Simulation summary

| Crystal | Symmetry | System | observed | Method | Remark | Result |
|---|---|---|---|---|---|---|
| TiYF6 | Fm-3m, cubic | - | - | r2SCAN | - | formation energy per atom -4.0 eV atom⁻¹ |
| TaOCl2Br | C2/m, monoclinic | - | - | r²SCAN+D3(BJ) | - | formation energy per atom -2.0 eV atom⁻¹ |
| FeRbO3 | R-3m, rhombohedral | - | - | PBEsol | - | bulk elastic modulus 64 GPa |
| Al2Ti6N | Fm-3m, cubic | - | - | LDA | - | cell volume per atom 14 Å³ per atom |
| ZnCd3RbPAs2 | Pmm2, orthorhombic | - | - | r2SCAN | - | theoretical density 5.462 g cm⁻³; average distance from each atom to its closest neighbor 2.779 Å; lattice constant a 4.340 Å; b lattice parameter 4.451 Å; lattice constant c 10.53 Å; mean bond length between the Cd site and its 4 nearest neighbours 2.722 Å |
| Ag4MgCa | F-43m, cubic | - | - | PBEsol | - | bulk elastic modulus 76 GPa |
| GaPbIO6 | P312 | +1% biaxial strain in the (0001) plane | - | GW (G0W0@HSE06) | - | calculated minimum direct band gap 4.689 eV |
| BiGaSe4 | Cmmm, orthorhombic | - | - | PBEsol | - | formation energy per atom 0.0 eV atom⁻¹ |
| CuRu | Amm2, orthorhombic | - | - | SevenNet-l3i5 (machine-learned potential) | - | formation energy per atom 0.3 eV atom⁻¹ |
| LaCa2N2 | R-3m, rhombohedral | - | - | r²SCAN+D3(BJ) | without LO-TO splitting | highest phonon wavenumber at q = 0 (without LO–TO splitting) 502 cm-1 |
| Cu2InGaS4 | I-4 | +0.75% uniaxial strain along [110] | - | r2SCAN | - | calculated minimum direct band gap 0.777 eV |
| NbFr2SeCl5 | I4mm, tetragonal | - | - | TASK | - | calculated electronic band gap 2.4 eV |
| Sn2Ti6O | Fm-3m, cubic | - | - | PBEsol | without LO-TO splitting | highest phonon wavenumber at q = 0 (without LO–TO splitting) 458 cm-1 |
| tin nitride | R-3m, rhombohedral | - | - | WC | without LO-TO splitting | highest phonon wavenumber at q = 0 (without LO–TO splitting) 617 cm-1 |
| Ti2ZrLuP2 | I4mm, tetragonal | - | - | OFR2 | - | cell volume per atom 17 Å³ per atom |
| In2AlPSb2 | Cm | - | - | PBEsol | - | formation energy per atom -0.1 eV atom⁻¹ |
| ordered Mg0.75Zn0.25O | Pmmm, orthorhombic | -3% [010] uniaxial strain | - | rigid-ion Morse (force field) | - | cell volume per atom 9 Å³ per atom |
| NiPdNbTa | P4mm, tetragonal | - | - | OFR2 | - | formation energy per atom -0.3 eV atom⁻¹ |
| germanium dioxide | Pna21, orthorhombic | +0.5% [100] uniaxial strain | unstrained GeO2 (P42/mnm): volume 9.20 Å³/atom (diffraction) | r²SCAN+rVV10 | - | cell volume per atom 15 Å³ per atom |
| PdRh3 | I4/mmm, tetragonal | - | - | BLYP | - | cell volume per atom 15 Å³ per atom |
| Cu2HgTiS4 | I-42m | - | - | B1WC | - | cell volume per atom 20 Å³ per atom |
| Hg3BeS4 | P-43m, cubic | - | - | r2SCAN | - | lattice thermal conductivity at 300 K, averaged over x, y and z 0.931 W/(m·K); Tr(κ_L)/3 at 300 K with zero isotopic mass variance 0.932 W/(m·K) |
| PtIrNiNb | Pmmm, orthorhombic | - | - | MS-B86bl | - | formation energy per atom -0.5 eV atom⁻¹ |
| Os2B3 | P63/mmc, hexagonal | - | - | PET-OMAD-S (machine-learned potential) | - | formation energy per atom -0.3 eV atom⁻¹ |
| W3V2CN4 | P3m1, trigonal | - | - | WC | - | density of states N(E) averaged over approximately E_F ± 0.2 eV 0.403 states/eV per atom |
| Ti3W6AlTa2 | Imm2, orthorhombic | - | - | EAM (force field) | - | cell volume per atom 17 Å³ per atom |
| CrAu2O2 | P-3m1, trigonal | (0001) biaxial strain, ε_∥ = +1%, ε_⊥ = 0 | - | HISS | - | spin polarization around the Fermi energy 55.00 %; largest local spin magnetic moment μ_spin 2.627 Bohr magnetons; strain energy E_s 2.877 meV/atom; mean in-plane stress σ_∥ (positive = tensile) 3.449 GPa |
| SrLiAs | P63/mmc, hexagonal | - | - | r2SCAN | - | calculated minimum direct band gap 1.717 eV |
| vacancy-ordered double perovskite rubidium hexachlorostannate | - | +1% [001] uniaxial strain | unstrained Rb2SnCl6 (Fm-3m): refractive index 1.665 (powder, at 589 nm, grain immersion in white light) | G0W0+BSE | - | binding energy of the lowest Q = 0 exciton 1.368 eV; refractive index n at 589 nm with electron-hole interaction 1.696 |
| cesium hexachloroniobate(V) | R-3, rhombohedral | - | - | HSE06 | - | softest optical mode frequency at q = 0 (negative if unstable) 23.47 cm-1 |
| rubidium hexachlorozirconate | P-3m1, trigonal | - | - | LAK | doubtful: it includes the strain energy of another functional's geometry | formation energy per atom -2.4 eV atom⁻¹ |
| AgIrTi4 | P4/mmm, tetragonal | - | - | optB88-vdW | - | formation energy per atom -0.4 eV atom⁻¹ |